Simulation summary

r²SCAN+rVV10 predicts that Gd(NO3)(OH)2 (P21) has a spin moment of Gd of 6.89 μB.
As measured, Ti3AlC2 (P63/mmc) has a Debye temperature of 758 K (polycrystal, from elastic constants, ultrasonic pulse-echo). HSE06+D3 gives titanium aluminum carbide 312 MAX phase a Debye temperature of 864 K.